First-principles data

LiPdCl4 (lithium palladium chloride) [P2_1/c, No. 14] / HSE06 hybrid DFT / theoretical bandgap 1.97 eV
Ba-Hg-Cd-Pb compound Ba2HgCdPb2 [P3m1, No. 156] / HSE06 hybrid DFT / theoretical bandgap 0.00 eV
BaPbMnSe3 (barium lead manganese selenide) [Cmcm, No. 63] / HSE06 hybrid DFT / theoretical bandgap 2.10 eV
P (elemental phosphorus) [P-3m1, No. 164] / r²SCAN+rVV10 / theoretical bandgap 0.32 eV; vs experiment: P (black phosphorus (orthorhombic), Cmce): band gap = 0.33 eV (4.4 K, scanning tunneling spectroscopy)
Sr-Mn-Al compound SrMn3Al9 [C2/m, No. 12] / r2SCAN meta-GGA / theoretical bandgap 0.00 eV
Ca-Mg-In compound Ca3MgIn3 [C2/m, No. 12] / r2SCAN meta-GGA / theoretical bandgap 0.00 eV
Ag2Ti2P2S11 [Pnma] / HSE06 hybrid DFT / theoretical bandgap 1.59 eV
CsAgPuBr5 [C2/c] / HSE06 hybrid DFT / theoretical bandgap 3.18 eV
C12H8S4 [P-1, No. 2] / HSE06 hybrid DFT / theoretical bandgap 3.18 eV
CsIO3 [Pmn21] / r2SCAN meta-GGA / theoretical bandgap 3.43 eV; vs experiment: CsIO3 (R3m): band gap = 4.2 eV (powder)
Cs2InPu3O12 [C2/m] / r²SCAN+U / theoretical bandgap 1.24 eV
Li-Sr-Ca-Bi compound Li2SrCaBi2 [P-3m1, No. 164] / HSE06 hybrid DFT / theoretical bandgap 0.77 eV
Ca3Y2Sb3O14 [C2/m, No. 12] / HSE06 hybrid DFT / theoretical bandgap 0.00 eV
Ba2BN2F [Pnma, No. 62] / HSE06 hybrid DFT / theoretical bandgap 3.69 eV
Ca2Co(CN)2 [Ibam] / HSE06 hybrid DFT / theoretical bandgap 0.00 eV
CoIn(BO3)2 [R-3, No. 148] / HSE06 hybrid DFT / theoretical bandgap 4.34 eV